C6H3Li2N3O7 (P21): theory against experiment

Volume
- lab: 10.73 Å³/atom (293 K, diffraction)
- calculated, r2SCAN+rVV10: 10.15 Å³/atom